Computed values

According to GGA-PBE, SrCaCu2Sb2 (P-3m1) (+2% uniaxial strain along [0001]) has a mean atomic volume of 25.5 Å³ per atom.
At the GGA-PBEsol level, Ag2Ni3SbO8 (R-3m) shows a mean atomic volume of 11.3 Å³ per atom.
At the RPBE level, MgZn3HfO6 (R3m) shows a calculated direct band gap of 2.024 eV.
According to SevenNet-0 (machine-learned potential), Ga2AlAs2Sb (P3m1) has a mean atomic volume of 25.5 Å³ per atom.
According to GGA-PBEsol, hydrophilite (CaCl2) (biaxially strained by +2% in the (100) plane) has a mean atomic volume of 27.6 Å³ per atom. In the lab, unstrained CaCl2 (Pnnm) shows a volume of 28.09 Å³/atom (diffraction).
At the PBE+D3 level, a 2D form of Al2BN3 shows a lowest ω_opt(Γ) (< 0 if imaginary) of 196.2 cm-1.
At the PBE+D3(BJ) level, Li4PH (I4_1/a) shows a formation energy of -0.57 eV atom⁻¹.
According to PET-MAD-S 1.6 (machine-learned potential), NbW5 (Cmmm) (remark: without LO-TO splitting) has a highest Γ-point phonon frequency of 202 cm-1.